Relaxed structures from a DFT study of 3C-SiC (F-43m) with Mn on 3.12% of the Si sites (1.5×10²¹ cm⁻³); periodic array of neutral dopants, at the undoped r2SCAN lattice

They can include metastable forms, forms that only their symmetry keeps from distorting, and reference structures, such as a clean host or a free molecule. Many lattices were held, and may come from another functional.

A doped cell (32 C, 1 Mn and 31 Si atoms, net moment 3 μB), relaxed in r2SCAN on the undoped crystal's lattice:
64
Lattice="8.7134 0 0 0 8.7134 0 0 0 8.7134" pbc="T T T"
Si 6.524 2.188 0.001
Si 2.186 6.527 0.005
C 1.128 1.125 1.128
C 5.439 1.094 1.088
C 3.268 3.272 1.089
C 7.619 3.273 1.088
C 1.091 5.441 1.089
C 5.441 5.444 1.088
C 3.272 7.622 1.089
C 7.586 7.586 1.127
Si 6.527 0.012 2.179
Si 4.352 2.18 2.178
Si 8.701 2.185 2.179
Si 2.177 4.355 2.178
Si 6.533 4.36 2.177
Si 0.009 6.53 2.18
Si 4.358 6.535 2.178
Si 2.183 8.704 2.18
C 3.268 1.09 3.27
C 7.621 1.092 3.268
C 1.087 3.271 3.269
C 5.443 3.27 3.265
C 3.266 5.446 3.266
C 7.623 5.445 3.269
C 1.089 7.623 3.269
C 5.442 7.625 3.269
Si 4.354 0.002 4.354
Si 8.711 0.001 4.356
Si 2.175 2.178 4.355
Si 6.531 2.181 4.356
Si 4.355 4.358 4.355
Si 8.711 4.358 4.354
Si 2.178 6.535 4.357
Si 6.534 6.537 4.355
C 1.086 1.091 5.445
C 5.438 1.092 5.438
C 3.265 3.269 5.443
C 7.621 3.274 5.438
C 1.088 5.443 5.44
C 5.444 5.448 5.442
C 3.27 7.624 5.44
C 7.622 7.626 5.444
Si 2.181 0.005 6.531
Si 6.527 0.001 6.53
Si 4.356 2.182 6.532
Si 8.711 2.184 6.531
Si 2.178 4.359 6.533
Si 6.531 4.357 6.532
Si 4.353 6.534 6.533
Si 8.708 6.532 6.531
C 3.269 1.091 7.62
C 7.568 1.143 7.584
C 1.087 3.271 7.62
C 5.435 3.277 7.622
C 3.273 5.439 7.622
C 7.621 5.444 7.62
C 1.139 7.574 7.591
C 5.44 7.625 7.62
Si 4.355 0.001 8.712
Mn 8.711 0.002 8.708
Si 2.182 2.185 8.702
Si 4.354 4.358 8.71
Si 8.711 4.358 8.712
Si 6.527 6.531 8.701
